DFT results

Formula	Symmetry	System	Functional	Result	measured
S₆SnTaTi	P3m1	-	r²SCAN+D3(BJ)	density of states within about 0.2 eV of the Fermi level 0.300 states/eV per atom	-
MgO₄Zn₃	Pm	+1.5% strain along the [001] axis, no transverse cell relaxation	rigid-ion Morse (force field)	energy relative to the unstrained cell 1.633 meV/atom; uniaxial stress, positive in tension 2.949 GPa	-
MgScAlTe4	I-4	+1% uniaxial strain along [110]	HSE06	lattice constant c 12.54 Å; density 4.122 g/cm³; mean distance to the nearest neighbour 2.682 Å; shortest distance from Sc to its first shell of neighbours 2.799 Å; longest distance from Sc to its first shell of neighbours 2.802 Å; mean transverse strain -0.285 %	-
Ti12CO3N2	Cmm2	at 10 GPa	HSE03	calculated band gap 0.00 eV	-
CuMoP₂Se₆	C2	-	rev-vdW-DF2	formation energy -0.09 eV/atom	-
GeO₂	P6₃22	-	WC	calculated band gap 3.10 eV	GeO2 (rutile, P42/mnm): band gap 4.68 eV
C₆H₉InF₃NO	P2₁/c	-	r²SCAN+D3(BJ)	calculated smallest direct gap 4.099 eV	-
FeMgMnV	F-43m	-	MACE-MPA-0 (machine-learned potential)	longitudinal speed of sound in a polycrystal 5.556 km/s; transverse speed of sound in a polycrystal 2.902 km/s; elastic Debye temperature 409.8 K	-
PICl6	P-421m	at 8 GPa	rev-vdW-DF2	calculated smallest direct gap 2.465 eV	-
Sb2AsBi	I-42d	-	r2SCAN	volume 27.7 Å³/atom	-
Ca₂O₄Sn	Pbam	biaxially strained by +1% in the (100) plane	HSE06+BSE	refractive index at 589 nm with excitons 2.032	-
C2H6N10O2	P-1	at 3 GPa	HSE06+D3	volume 8.0 Å³/atom	C2H6N10O2 (P-1) at ambient pressure: volume 8.73 Å³/atom (153 K, diffraction)